{"compound": "L12 Fe3Al", "system": "spin-unpolarized", "method": "DFT (LDA)", "remark": "doubtful: it includes the strain energy of another functional's geometry", "energy difference E − E(FM start) [meV per Fe atom]": 367.6}
{"compound": "monoclinic C2 Ge2 Si3 Sn1", "space_group": "Cm", "method": "DFT-PBEsol", "lattice parameter along the a axis [Å]": 11.18, "unit-cell edge length b [Å]": 3.129, "lattice parameter c [Å]": 7.357, "density ρ [g/cm^3]": 4.850, "mean NN distance [Å]": 2.074, "lattice parameter β (conventional cell) [°]": 98.01}
{"compound": "orthorhombic F10 Na1 Ni2 Ti1", "space_group": "Fdd2", "method": "PBE+U", "V/N [Å³ per atom]": 13.7}
{"compound": "orthorhombic Ge1 Si1 Ta1 Zr1", "space_group": "Pmn21", "method": "PET-OMat-S (machine-learned potential)", "V/N [Å³ per atom]": 17.8}
{"compound": "tetragonal In1 La1 O4 Pd1", "space_group": "I4mm", "method": "DFT (LDA)", "remark": "doubtful", "average DOS within approximately ±0.2 eV of the Fermi level [states/eV per atom]": 0.120}
{"compound": "BiSbTe3", "system": "sheet", "method": "rev-vdW-DF2", "IP [eV]": 5.31}
{"compound": "orthorhombic Ge1 Nb1 Si1 Ti1", "space_group": "Pmm2", "method": "MS2", "average DOS within approximately ±0.2 eV of the Fermi level [states/eV per atom]": 0.501}
{"compound": "orthorhombic K1 Nb1 O3", "space_group": "Amm2", "system": "Amm2 starting geometry", "method": "HSE06@PBE", "calculated direct band gap [eV]": 4.913}
{"compound": "orthorhombic O1 Sn1", "space_group": "Pmn21", "system": "+0.5% uniaxial strain parallel to [001]", "measured": "unstrained O1 Sn1 (P4/nmm): band gap 0.7 eV", "method": "PBE0@PBE", "calculated band gap [eV]": 2.65}
{"compound": "ScY3O6", "space_group": "P-3m1", "method": "MACE-MPA-0 (machine-learned potential)", "V/N [Å³ per atom]": 15.0}
{"compound": "monoclinic As1 B6 P5", "space_group": "Cm", "method": "DFT-r2SCAN", "average nearest-neighbor distance at the 4-coordinate B site [Å]": 1.981}
{"compound": "trigonal La3 O6 Y1", "space_group": "P3m1", "system": "-2% uniaxial strain parallel to [1-100]", "method": "revPBE", "calculated band gap [eV]": 3.91}
{"compound": "cubic Ba2 H6 Os1", "space_group": "Fm-3m", "method": "HSE06@PBE", "calculated band gap [eV]": 3.13}
{"compound": "rhombohedral Co8 Ti3 W1", "space_group": "R3m", "method": "SevenNet-l3i5 (machine-learned potential)", "compression modulus [GPa]": 195}
{"compound": "Mn2PtPd5", "space_group": "P4/mmm", "system": "-0.8% biaxial strain in the (110) plane", "method": "PET-OMat-S (machine-learned potential)", "strain energy Es [meV per atom]": 1.531, "average in-plane stress (tensile positive) [GPa]": -2.057}
{"compound": "cubic BaZrO3", "space_group": "Pm-3m", "measured": "density 6.26 g/cm³ (pycnometry), a = 4.19 Å", "method": "DFT-PBEsol", "density ρ [g/cm^3]": 6.240, "mean NN distance [Å]": 2.269, "lattice parameter along the a axis [Å]": 4.191, "average nearest-neighbor distance at the 6-coordinate Zr site [Å]": 2.095}
{"compound": "rhombohedral Al3 Ti2", "space_group": "R-3m", "method": "PET-OMat-S (machine-learned potential)", "remark": "without LO-TO splitting", "highest phonon wavenumber at q = 0 (without LO–TO splitting) [cm⁻¹]": 318}
{"compound": "SnSiC2", "space_group": "P3m1", "method": "DFT-PBEsol", "C13 [GPa]": 61.74, "C33 [GPa]": 421.0, "C44 [GPa]": 92.40, "Poisson's ratio (Voigt–Reuss–Hill average)": 0.220, "Vickers hardness (empirical model) [GPa]": 17.71, "longitudinal wave velocity of the polycrystalline aggregate [km s⁻¹]": 7.745}
{"compound": "monoclinic Co3 Ir1 Si4", "space_group": "Pm", "method": "MACE-MPA-0 (machine-learned potential)", "minimum optical phonon frequency ω_min at the Γ point (imaginary modes negative) [cm⁻¹]": 115.0}
{"compound": "trigonal Al3 La2 O9 Y1", "space_group": "P-3m1", "method": "DFT-PBE", "θD^el [K]": 659.3}
{"compound": "trigonal S6 Se2 V1 W3", "space_group": "P3m1", "method": "DFT-PBE", "remark": "doubtful: it includes the strain energy of another functional's geometry", "ΔEf [eV/atom]": -0.78}
{"compound": "monoclinic Ru2 Si4 Ta1 Ti1", "space_group": "P2/m", "method": "DFT-PBE", "average nearest-neighbor distance at the 6-coordinate Ru site [Å]": 2.493}
{"compound": "monoclinic Br1 Cl1 V1", "space_group": "Cm", "method": "optB88-vdW", "remark": "doubtful: the k-points may have missed a band edge, or a crossing of bands", "calculated band gap [eV]": 1.28}
{"compound": "Pt1 S1 Se1", "system": "two-dimensional crystal", "method": "HSE06@PBE", "remark": "doubtful", "electron affinity χ [eV]": 4.66}
{"compound": "tetragonal Al4 P1 Sb3", "space_group": "P-4m2", "method": "DFT-PBE", "calculated direct band gap [eV]": 0.809}
{"compound": "monoclinic Cd2 Pb8 S5 Te5", "space_group": "Cm", "method": "SevenNet-0 (machine-learned potential)", "remark": "without LO-TO splitting", "highest phonon wavenumber at q = 0 (without LO–TO splitting) [cm⁻¹]": 207}
{"compound": "HfSe2", "system": "sheet", "method": "DFT-PBE", "electron affinity χ [eV]": 4.87}
{"compound": "tetragonal As1 B4 Sb3", "space_group": "P-4m2", "method": "DFT-PBE", "electron effective mass m* [m₀]": 0.34}
{"compound": "Fe2NiSi", "space_group": "F-43m", "measured": "saturation moment per atom 1.025 μB (inverse Heusler, Hg2CuTi type, SQUID magnetometry)", "method": "DFT-PBE", "total magnetic moment per atom [μ_B/atom]": 1.19}
{"compound": "cotunnite (PbCl2)", "measured": "volume 25.91 Å³/atom (diffraction)", "method": "DFT-r2SCAN", "V/N [Å³ per atom]": 26.6}
{"compound": "tetragonal BiOCl", "space_group": "P4/nmm", "system": "under an applied pressure of 2 GPa", "measured": "BiOCl (tetragonal, P4/nmm) at ambient pressure: band gap 3.2 eV", "method": "GW (G0W0 from PBE)", "calculated band gap [eV]": 3.61}
{"compound": "AlBNP", "space_group": "P-6m2", "system": "+1.5% shear strain between [1-100] and [11-20]", "method": "PET-MAD-S 1.6+D3(BJ) (machine-learned potential)", "minimum optical phonon frequency ω_min at the Γ point (imaginary modes negative) [cm⁻¹]": 47.92}